* Cd₄Se₃S (Pmn2₁): r2SCAN E_f -0.77 eV atom⁻¹
* AlCuSeS (I2₁2₁2₁): r2SCAN+rVV10 theoretical density 4.25 g cm⁻³, energy above the convex hull of competing phases 8 meV atom⁻¹, cohesive energy per atom 4.26 eV atom⁻¹
* CsNi20N4 (Cmmm): r2SCAN (remark: the magnetic order is undecided) maximum on-site magnetic moment 0.85 μ_B, saturation magnetisation μ_0M_s 0.32 T, abs((N_↑ − N_↓)/(N_↑ + N_↓)) at EF 66 %, energetic preference for ferromagnetism over the lowest-lying alternative ordering 0.0 meV per magnetic atom
* Ta3GaN (Cmcm): r2SCAN elastic shear modulus 108 GPa, Young modulus 283 GPa
* GaBe₂GeSiN₅ (C222), (101) facet: r2SCAN ionization energy 5.96 eV
* Ta2CdC (R-3m): r2SCAN volume 15.4 Å³ per atom
* C14 ZrAl2 (P63/mmc): OFR2 E_f -0.58 eV atom⁻¹; vs experimental value: formation enthalpy = -162 kJ/mol (Knudsen effusion)
* CaBa₂H₆ (Pnma): HSE06 calculated electronic band gap 3.55 eV
* K2SnSe3 (Pnma): r2SCAN calculated electronic band gap 0.64 eV
* Si₃SbAs₃ (C2/m): HSE06 calculated electronic band gap 1.31 eV
* Ni₁₈Fe₃Li₂B₆ (R3̄m), (0001) facet: r2SCAN (remark: on the FeNi6 side of (0001), nearest to Ni) Ea(H₂O* dissociation, r2SCAN) 0.38 eV, transition-state energy ETS for dissociative adsorption of H₂O (r²SCAN) -0.25 eV
* ScHfZrFe5Co (P-3m1): r2SCAN average energy of a set of vacancies 2.73 eV